First-principles data

According to HSE06, Pd2S3 in Pmmn has a size of the change in the HSE06 band gap for 1% of stretch in the plane of 62.4 meV.

At the derived from the RPA on the spins' coupling (on r²SCAN+U's orbitals) level, Al2VS4 in P-3m1 shows a lead of the best antiparallel order over parallel spins by the RPA of 74 meV per magnetic atom.

At the r²SCAN level, CePdSn in Pnma shows a net moment of 0.00 μB/atom.

At the r²SCANh level, MgB2O4 in C2/c shows a net moment of 0.00 μB/atom.

According to r²SCAN+U, BaCrF7 in P21/c (remark: the magnetic order is undecided) has a largest atomic moment of 1.29 μB, a magnetisation of 0.18 T, a size of the spin polarisation at Fermi level of 100 % and a lead of parallel spins over the best other order of 1 meV per magnetic atom.

At the r²SCAN level, TiV2C2(01-15) surface in R-3m shows a surface energy of 2.26 J/m2.

According to r²SCAN+rVV10, 1T-PtS2 has a shear modulus of 35 GPa and a Young's modulus of 86 GPa.

At the r²SCAN level, CsClO4 in Pnma shows a bulk modulus of 15 GPa. In experiments on CsClO4 (Pnma), the bulk modulus is 15 GPa.

According to r²SCAN+rVV10, wurtzite CdSe has a net moment of 0.00 μB/atom.

At the r²SCAN level, the (001) surface of Fe3Pd13 in Amm2 shows a surface energy of 1.76 J/m2.

At the HSE06 level, Sc4C3 in I-43d shows a theoretical least direct gap of 1.01 eV.

According to r²SCAN+rVV10, CsAl3(Se2O5)3(SeO3)2 in P-62c has a volume of 14.6 Å³/atom. In experiments on it, the volume is 14.72 Å³/atom (293 K, diffraction).